Calculated properties

Formula & Space group & System & Method & Mean atomic volume [Å3/atom] & experimental value \\
\hline
Sc2Zr4O8Se2S & P63/mmc & - & r2SCAN+rVV10 & 14 & - \\
CrRuAl3 & P3m1 & - & DFT (r2SCAN) & 16 & - \\
trigonal Bi$_2$BaO$_6$ & P$\bar{3}$1m, No. 162 & - & DFT (r2SCAN) & 18 & - \\
monoclinic RuInO$_4$ & P2$_1$/c, No. 14 & - & DFT (r2SCAN) & 12 & - \\
CdSb4Te4 & P-3m1 & - & r2SCAN+D4 & 31 & - \\
Th4AuBi2As & P4/mmm & - & r2SCAN+rVV10 & 28 & - \\
Nb2Rh2B3 & C2/m & - & DFT (r2SCAN) & 11 & - \\
monoclinic GeIr$_2$O$_7$ & P2$_1$/c, No. 14 & - & r2SCAN+rVV10 & 10 & - \\
Sr4SiSe2 & P21/m & - & DFT (r2SCAN) & 32 & - \\
hexagonal Zn$_2$Pt & P$\bar{6}$m2, No. 187 & no spin & DFT (r2SCAN) & 15 & - \\
tellurobismuthite (Bi$_2$Te$_3$) & - & - & rev-vdW-DF2 & 35 & volume 33.87 Å³/atom (diffraction) \\
monoclinic FeMnLiO$_3$ & Cm, No. 8 & - & r2SCAN+U & 12 & - \\